Computed values

Compound & Space group & Case & measured & Method & Remark & Calculated band-gap energy [eV] \\
\hline
orthorhombic antimony selenide & No. 62 & using the r2SCAN-rVV10 relaxed structure & band gap = 1.2 eV (300 K) & PBEsol with ACBN0's U's & - & 1.22 \\
monoclinic Pr$_2$Te$_4$O$_{11}$ & No. 15 & r²SCAN-relaxed geometry & - & CAM-B3LYP & 4f levels left out & 7.70 \\
bixbyite-type thulium(III) sulfide & - & r²SCAN-relaxed geometry & Tm2S3 (cubic): band gap = 2.43 eV & DD-RSH-CAM & 4f levels left out & 3.67 \\
triclinic Cs$_2$In$_2$Te$_6$O$_{16}$ & No. 2 & r²SCAN-relaxed geometry & - & mTASK & - & 4.42 \\
rhombohedral SnP$_2$S$_6$ & No. 146 & - & band gap = 2.3 eV (layered rhombohedral R3, single crystal, UV-Vis-NIR transmission) & rev-vdW-DF2 & - & 1.06 \\
chalcocyanite (copper sulfate) & - & - & - & HSE06+D3 & - & 3.80 \\
orthorhombic lanthanum rhodate & - & r²SCAN-relaxed geometry & band gap = 1.35 eV & r2SCANh & - & 1.72 \\
rocksalt lead selenide & - & using the r2SCAN-rVV10 relaxed structure & band gap = 0.27 eV (approximate) & LC-ωPBE & - & 4.41 \\